Task: estimate the r²SCAN+rVV10 result for KBa₂AsO in Pnma, no. 62.
Answer: density 4.73 g/cm³, energy above competing phases 28 meV/atom and cohesive energy 3.97 eV/atom

Task: estimate the r2SCAN result for Hf₂TaNbC₄ in P2/m, no. 10.
Answer: net magnetic moment 0.00 μB/atom

Task: estimate the r2SCAN result for CsRbTlAlS₄ in C2, no. 5.
Answer: density 3.70 g/cm³, energy above competing phases 69 meV/atom and cohesive energy 3.47 eV/atom

Q: What does r2SCAN give for NiAs-type niobium monosulfide?
A: The volume is 15.6 Å³/atom.
Experiment gives it a volume of 15.42 Å³/atom (diffraction).